First-principles data

Formula	Space group	Case	Method	Result	experiment
Fe2Pt3Pd3	P4mm	Cu dopant on a Fe site (Cu_Fe) (next to 8 Pd and 4 Pt), dopant: Cu, 12.5%	PBE	lattice constant a 3.898 Å; lattice constant c 7.777 Å; mean distance from the doped site to its 12 nearest neighbours 2.770 Å; change in volume per atom -0.205 %	-
MoSeTe	P-6m2	-	PBE+D3(BJ)	lattice constant a 3.384 Å; lattice constant c 13.21 Å	-
wilkmanite (trinickel tetraselenide)	-	S dopant on a Se site (S_Se) (5-fold site), dopant: S, 6.25%	r2SCAN	lattice constant a 12.02 Å; lattice constant b 3.607 Å; lattice constant c 6.128 Å; mean distance from the doped site to its 5 nearest neighbours 2.386 Å; change in volume per atom -0.949 %	-
Pb3HgSeTe3	Amm2	-	PBEsol	lattice constant a 4.530 Å; lattice constant b 12.12 Å; lattice constant c 9.266 Å; density 8.382 g/cm³; mean distance to the nearest neighbour 2.900 Å; mean distance from Hg to its 4 nearest neighbours 2.894 Å	-
WMo2S6	Cm	-	PBE+D3(BJ)	lattice constant a 15.06 Å; lattice constant b 3.154 Å; lattice constant c 7.019 Å; density 6.083 g/cm³; mean distance to the nearest neighbour 2.400 Å; β of the conventional cell 111.5 °	-
ferroelectric lithium niobate	R3c	-	r2SCAN	lattice constant a 5.131 Å; lattice constant c 13.89 Å; density 4.651 g/cm³; mean distance to the nearest neighbour 1.913 Å; mean distance from Nb to its 6 nearest neighbours 2.007 Å	a = 5.147, c = 13.856 Å (hexagonal axes), density = 4.64 g/cm³ (298 K)
Pt2Si (diplatinum silicide)	I4/mmm	-	PBE	lattice constant a 3.968 Å; lattice constant c 6.021 Å; density 14.65 g/cm³; mean distance to the nearest neighbour 2.490 Å; shortest distance between two atoms 2.490 Å	a = 3.93, c = 5.91 Å (tetragonal), density = 16.268 g/cm³ (X-ray)
C15 HfZn2	Fd-3m	W substituting for Hf, 1 in 8	r2SCAN	lattice constant a 7.230 Å; mean distance from the doped site to its 16 nearest neighbours 2.986 Å; change in volume per atom -2.142 %	-
NbVO5	Cm	-	PBEsol	lattice constant a 12.25 Å; lattice constant b 3.699 Å; lattice constant c 4.009 Å; density 4.092 g/cm³; mean distance to the nearest neighbour 1.758 Å; β of the conventional cell 90.81 °	-
Na2Sr2CS	P-6	Br substituting for S (site 2 of 3), 1 in 6	PBEsol	lattice constant a 7.210 Å; lattice constant c 8.764 Å; mean distance from the doped site to its 9 nearest neighbours 3.186 Å; change in volume per atom 1.921 %	-
LuAl3O6	R3	-	PBEsol	lattice constant a 4.986 Å; lattice constant c 13.21 Å	-
CoPdSi2	P21	-	PBEsol	lattice constant a 4.590 Å; lattice constant b 4.612 Å; lattice constant c 4.604 Å; density 7.551 g/cm³; mean distance to the nearest neighbour 2.379 Å; β of the conventional cell 91.80 °	-
Ta2V3Mn	R-3m	-	PBEsol	lattice constant a 4.971 Å; lattice constant c 11.90 Å	-
C11b FeAl2	-	-	PBEsol	lattice constant a 2.971 Å; lattice constant c 8.475 Å	a = 3.031, c = 8.496 Å (powder XRD)
TiMoSi	Ima2	Al dopant on a Si site (Al_Si), substitution level 1/8	r2SCAN	lattice constant a 4.966 Å; lattice constant b 6.042 Å; lattice constant c 5.966 Å; mean distance from the doped site to its 10 nearest neighbours 2.584 Å; change in volume per atom 0.874 %	-
SnGeSe2	P21/m	-	rev-vdW-DF2	lattice constant a 4.422 Å; lattice constant b 4.050 Å; lattice constant c 11.42 Å; density 5.670 g/cm³; mean distance to the nearest neighbour 2.652 Å; β of the conventional cell 90.73 °	-